Calculated properties

Formula & Space group & Case & Functional & Remark & Result & experiment \\
\hline
Mg$_{4}$Sn$_{2}$SiGeN$_{8}$ & P1, #1 & - & r2SCANh & - & calculated band-gap energy 3.35 eV & - \\
GaBP2 & P3m1 & (11-20) surface, 7.0 Å film & HSE06 & - & ionization potential 5.56 eV & - \\
beta-Si$_{3}$N$_{4}$ & P6$_{3}$/m, #176 & (0001) face, t$_{film}$ = 5.8 Å & PBEsol & - & surface energy per unit area 2.80 J/m² & Si3N4 (phase not stated): mean surface energy = 1.8 J/m² (powder, clean, not oxidised) \\
CdI2-type MgCl$_{2}$ & - & - & LDA & doubtful: it includes the strain energy of another functional's geometry & formation energy from the elements -2.08 eV/atom & MgCl2 (R-3m): formation enthalpy = -641.7 kJ/mol, or -2.217 eV/atom (298 K, reviewed thermochemical data) \\
CdBiO$_{2}$Cl & P2$_{1}$/m, #11 & sheet, 2L & PBE+D3(BJ) & - & mean nearest-neighbour distance 2.241 Å; vertical height h between the lowest and highest atoms 12.13 Å; average interlayer spacing 6.037 Å & - \\
hcp Co & - & (0001) face, t$_{film}$ = 7.9 Å & PBEsol & - & DOS spin polarization near E$_{F}$ -59.94 %; maximum atom-resolved spin moment 1.796 Bohr magnetons & - \\
VS$_{2}$ & P$\bar{3}$m1, #164 & - & r2SCAN & - & density of electronic states g(E) within roughly 0.2 eV on either side of the Fermi level 0.672 states/eV per atom; mean Fermi speed 3.441 10⁵ m/s & - \\
TiPdSi$_{2}$ & Pmn2$_{1}$, #31 & (100) face, t$_{film}$ = 5.9 Å & PBE & - & mean nearest-neighbour distance 2.504 Å; geometric slab thickness excluding atomic radii 4.167 Å; minimum nearest-neighbour distance 2.452 Å & - \\
VNbO$_{4}$ & P$\bar{4}$2$_{1}$m, #113 & (100) face, t$_{film}$ = 7.0 Å & PBEsol & - & density of electronic states g(E) within roughly 0.2 eV on either side of the Fermi level 0.486 states/eV per atom; DOS spin polarization near E$_{F}$ 87.80 %; maximum atom-resolved spin moment 1.312 Bohr magnetons & - \\
HfZrN & Pmn2$_{1}$, #31 & O substitutional on N, sublattice concentration 1/8 & MACE-MPA-0 (machine-learned potential) & - & energy of substitution -1.59 eV & - \\
TiW$_{2}$ & Fmmm, #69 & (100) face, t$_{film}$ = 7.8 Å & r2SCAN & - & calculated band-gap energy 0.00 eV & - \\
Hf3Se5Te & - & sheet & LDA & - & EA 5.14 eV & - \\
Sc$_{2}$InN$_{3}$ & C2/m, #12 & (100) face, t$_{film}$ = 14.2 Å & LDA & - & calculated band-gap energy 0.00 eV & - \\
B3BiAsSb & P3m1 & (11-20) surface, 7.3 Å film & PET-OMat-S (machine-learned potential) & - & surface energy per unit area 0.93 J/m² & - \\
Si$_{2}$CGe & P3m1, #156 & (0001) biaxial strain ε$_{∥}$ = +2%, ordered-cell indexing & rVV10 & - & density of electronic states g(E) within roughly 0.4 eV on either side of the Fermi level 0.123 states/eV per atom & - \\
PbCdS$_{2}$ & R$\bar{3}$m, #166 & (10$\bar{1}$0) face, t$_{film}$ = 5.8 Å & PBE0@PBE & - & calculated band-gap energy 2.53 eV & - \\
ScSbO$_{4}$ & I$\bar{4}$, #82 & - & PBE0 & - & calculated largest energy gap near the Fermi level 6.248 eV; calculated HOMO-LUMO energy gap ΔE$_{HL}$ 6.248 eV & - \\
LuAl$_{3}$O$_{6}$ & R$\bar{3}$, #148 & - & MACE-MPA-0 (machine-learned potential) & - & V/N 9.9 Å³/atom & - \\
Ta$_{3}$Mo$_{2}$ & Fmmm, #69 & (010) face, t$_{film}$ = 4.6 Å & PBEsol & - & calculated band-gap energy 0.00 eV & - \\
Bi3SbS3Te3 & - & neutral S vacancy (next to 4 Bi and 2 Sb) in a sheet, 20-atom cell & RPBE & doubtful & EA 4.31 eV & - \\
Pt3Ge & C2/m & (010) surface, 3.9 Å film & PBE & - & density of electronic states g(E) within roughly 0.2 eV on either side of the Fermi level 0.809 states/eV per atom & - \\
CrB-type SrSi & Cmcm, #63 & (001) face, t$_{film}$ = 8.1 Å & SevenNet-0 (machine-learned potential) & - & surface energy per unit area 0.51 J/m² & - \\
HfWO5 & Pm & N substituting for O (site 4 of 5), 5% N & r2SCAN & - & density of electronic states g(E) within roughly 0.4 eV on either side of the Fermi level 0.120 states/eV per atom & - \\
CdHgSTe & Cm, #8 & - & Stillinger-Weber (force field) & - & bulk modulus K 51 GPa & - \\
hexagonal GeSb$_{2}$Te$_{4}$ & R$\bar{3}$m, #166 & neutral Sb-on-Te antisite defect (next to 3 Ge and 3 Te), 28-atom cell, chemical potentials of the pure elements & LDA & doubtful: it includes the strain energy of another functional's geometry & defect formation energy 0.36 eV & - \\
SnPtS$_{2}$Se$_{2}$ & C2/m, #12 & sheet, layer count 1 & HSE06@PBE & - & ionization potential 5.94 eV & - \\
Na$_{3}$CuI$_{4}$ & P$\bar{4}$3m, #215 & - & PBEsol & - & V/N 38.6 Å³/atom & - \\
β-tin-type InSb & - & Sn substitutional on Sb, biaxial ε$_{∥}$ = -0.8% on (001), 6.25% Sn & PBE & doubtful: the k-mesh, or the interpolation on it, may be too coarse & density of electronic states g(E) within roughly 0.4 eV on either side of the Fermi level 0.426 states/eV per atom & - \\
AlGa$_{3}$C$_{2}$O$_{2}$ & Pm, #6 & - & revPBE+D3 & doubtful: it includes the strain energy of another functional's geometry & formation energy referenced to the R3m phases of Ga$_{2}$CO and Al$_{2}$CO -15.34 meV atom⁻¹ & - \\
GeSb$_{2}$S$_{2}$Te$_{2}$ & R3m, #160 & sheet, layer count 1 & HSE06 & doubtful & ionization potential 4.55 eV & - \\
Ga4Al4P3As5 & Pm & Si substituting for Ga (site 4 of 4), 1 in 8 & r2SCAN & doubtful & energy of substitution 1.63 eV & - \\
CuAu-ordered Ga$_{2}$SbAs & P$\bar{4}$m2, #115 & S substitutional on Sb, sublattice concentration 1/8 & WC & doubtful & energy of substitution -0.39 eV & - \\